Computed values

Task: estimate the WC result for an alpha-tellurium dioxide(101) slab (P4₁2₁2, no. 92) (d_slab = 12.2 Å).
Answer: E_vac − E_VBM 5.73 eV

Q: What does DFT (r2SCAN) give for CeOs₂Si₂ (I4/mmm, no. 139)?
A: The a-axis lattice constant is 4.196 angstrom, the lattice constant c is 9.690 angstrom, the ρ_calc is 11.22 g/cc, the mean nearest-neighbor separation is 2.557 angstrom and the minimum atomic pair distance r_min is 2.395 angstrom.
In the lab, it shows a = 4.162, c = 9.848 Å (structure refinement).

Task: estimate the hybrid DFT (HSE06) result for a (110)-oriented film of Hf₃RuZn₂ (approximately 9 Å thick).
Answer: calculated band gap 0.00 eV

Task: estimate the DFT-PBEsol result for a CsRbPtC₂(112̄0) slab (P3m1, no. 156) (d_slab = 8.2 Å).
Answer: E_vac − E_VBM 2.38 eV

Q: What does vdW-DF3-opt2 give for the point defect Snᵢ⁰ in Y₅SnTe₄ (I4/m, no. 87) (30 atoms per supercell)?
A: The near-Fermi-level density of states (DOS, window half-width ≈ 0.4 eV) is 0.418 states/eV per atom.

Task: estimate the DFT (r2SCAN) result for the point defect Cs_{K} in potassium niobate (KNbO₃) (Fd3̄m, no. 227) (1 in every 8 substituted).
Answer: energy of substitution 0.47 eV

Q: What does DFT (r2SCAN) give for a neutral Rb vacancy (site 2 of 2) in Rb2TlInO4 (P2/m) (32-atom cell)?
A: The average outward breathing displacement of the defect's nearest neighbours is 0.060 angstrom and the maximum host-atom displacement is 0.144 angstrom.

Task: estimate the rVV10 result for Hf₂Ni₂BiSb (C2/m, no. 12) (remark: doubtful: the cell and its end members may not have kept one structure).
Answer: energy of mixing ΔE_mix (reference states: HfNiBi and HfNiSb, both in space group Pmma) -1.666 meV/atom

Q: What does DFT-PBEsol give for the point defect Ir_{Si} (site 2 of 2) in kyanite (Al₂SiO₅) (P1̄, no. 2) (1 in every 4 substituted)?
A: The total magnetization of the cell is 1 Bohr magnetons and the maximum atom-resolved spin moment is 0.439 Bohr magnetons.

Task: estimate the BEEF-vdW result for Mg4Al3GaTe4Se6 (Cm).
Answer: calculated band gap 0.00 eV

Q: What does DFT-PBEsol give for Ca₃S₅O (Imm2, no. 44)?
A: The electron band mass is 0.31 m₀.

Task: estimate the r²SCAN+rVV10 result for a SrAl₂Te₄(100) slab (P4/nbm, no. 125) (d_slab = 12.3 Å).
Answer: calculated band gap 2.21 eV

Task: estimate the hybrid DFT (HSE06) result for the point defect V_{S}⁰ in NaLiH₂S₂ (C2, no. 5) (24-atom supercell, referenced to the pure elements).
Answer: E_f 2.45 eV

Q: What does WC give for the (110) surface of AlVO4 (Cmcm) (4.5 Å film)?
A: The E_vac − E_VBM is 8.31 eV.

Task: estimate the hybrid DFT (HSE06) result for the point defect V_{Hf}⁰ (site 2 of 4) in HfSiC₂ (P3m1, no. 156) (48-atom supercell, referenced to the pure elements) (remark: doubtful: it includes the strain energy of another functional's geometry).
Answer: E_f 9.50 eV

Q: What does MACE-MPA-0 (machine-learned potential) give for a KNaZnO₂(001) slab (C2/c, no. 15) (d_slab = 8.9 Å)?
A: The E_surf is 0.43 J/m².

Q: What does DFT-PBEsol give for calcium pyrovanadate (Ca₂V₂O₇) (C2/m, no. 12)?
A: The lowest optical phonon frequency at Γ (imaginary shown as negative) is 117.7 cm^-1.

Task: estimate the DFT (r2SCAN) result for the point defect Hg_{Al} (site 6 of 6) in CoCu₃Al₆ (P3m1, no. 156) (1 in every 18 substituted).
Answer: a-axis lattice constant 4.109 angstrom, lattice constant c 9.875 angstrom, mean distance between the dopant and its 6 nearest neighbours 2.584 angstrom and lattice volume change on a per-atom basis 1.819 %

Task: estimate the DFT-PBEsol result for Pd₇Ag₅ (Pmm2, no. 25).
Answer: near-Fermi-level density of states (DOS, window half-width ≈ 0.4 eV) 0.836 states/eV per atom

Task: estimate the hybrid DFT (HSE06) result for the point defect Ta_{Sn} in CZTS (Cu₂ZnSnS₄) (Pmn2₁, no. 31) (1 in every 4 substituted).
Answer: calculated maximum bandgap in the neighbourhood of the Fermi energy 0.899 eV, calculated energy of the lowest unoccupied state relative to the highest occupied state 0.525 eV, total magnetization of the cell 1 Bohr magnetons and maximum atom-resolved spin moment 0.562 Bohr magnetons

Task: estimate the r²SCAN+SOC result for the (110) surface of Pd2Au2Ag3 (C2/m) (11.0 Å film).
Answer: E_surf 1.42 J/m²

Task: estimate the hybrid DFT (HSE06) result for the point defect Ir_{Ge} (site 3 of 3) in CaGe₂O₅ (P1̄, no. 2) (1 in every 8 substituted).
Answer: calculated maximum bandgap in the neighbourhood of the Fermi energy 2.380 eV, calculated energy of the lowest unoccupied state relative to the highest occupied state 2.380 eV, total magnetization of the cell 1 Bohr magnetons and maximum atom-resolved spin moment 0.456 Bohr magnetons

Task: estimate the optPBE-vdW result for a (001)-oriented film of Pd₈Al (~8 Å thick, outermost Al replaced by In).
Answer: near-Fermi-level density of states (DOS, window half-width ≈ 0.2 eV) 1.186 states/eV per atom

Task: estimate the DFT (r2SCAN) result for a KHgTlTe(110) slab (F4̄3m, no. 216) (d_slab = 5.7 Å) (remark: doubtful: the cells may differ in a second way, such as a distortion that only some of them made, so their differences needn't come from the stated change).
Answer: calculated direct gap Eg,dir 1.613 eV